Simulation summary

| Crystal | Space group | measured | Functional | Remark | Result |
|---|---|---|---|---|---|
| Mn3F8 | C2, no. 5 | - | r2SCAN+U | - | energy of formation -2.78 eV/atom |
| Tl2TiBr6 | P2_1/c, no. 14 | - | r2SCAN+rVV10 | - | energy of formation -1.21 eV/atom |
| Be4B | Pnma | Be4B (P4/nmm): volume 8.00 Å³/atom (diffraction), formation enthalpy -18.8 kcal/mol, or -0.163 eV/atom (298 K) | a learned potential, on a structure that the potential relaxed and DFT didn't | - | volume by a learned potential, on a structure that it relaxed and DFT didn't 7.70 Å³ per atom; formation energy by a learned potential, on a structure that it relaxed and DFT didn't 0.083 eV per atom; energy above rivals by a learned potential, on a structure that it relaxed and DFT didn't 112 meV per atom |
| MoSi2O5(AsO4) | Ccc2, no. 37 | - | r2SCAN+U | the magnetic order is undecided | net moment 0.00 μB/atom |
| GdMnO4 | I4_1/a, no. 88 | - | PBE | - | largest atomic moment 6.83 μB; magnetisation 0.00 T; lead of parallel spins over the best other order -11 meV per magnetic atom |
| beryllium fluoride | P6_1, no. 169 | - | r2SCAN | - | net moment 0.00 μB/atom |
| ordered Hg0.75Zn0.25Cl | P-1, no. 2 | - | r2SCAN+D4 | - | density 6.39 g/cm³; energy above competing phases 23 meV/atom |
| La2Zn6Ge3 | P-62m, no. 189 | - | PBE | - | net moment 0.00 μB/atom |